Benchmark for vacancy-ordered double perovskite Rb2SnBr6

C11
- calculated, DFT-PBEsol: 18.81 GPa
- calculated, PET-OMat-S+D3(BJ) (machine-learned potential): 20.45 GPa
- calculated, r2SCAN+rVV10: 24.7 GPa
- calculated, MACE-MPA-0 (machine-learned potential): 16 GPa
- calculated, DFT-PBE: 13.68 GPa
- lab: 19 GPa (Brillouin scattering / ultrasonics)

C44
- calculated, DFT-PBE: 6.01 GPa
- calculated, DFT-PBEsol: 8.53 GPa
- calculated, MACE-MPA-0 (machine-learned potential): 4.83 GPa
- calculated, PET-OMat-S+D3(BJ) (machine-learned potential): 9.1 GPa
- calculated, r2SCAN+rVV10: 12.1 GPa
- lab: 8.4 GPa (Brillouin scattering / ultrasonics)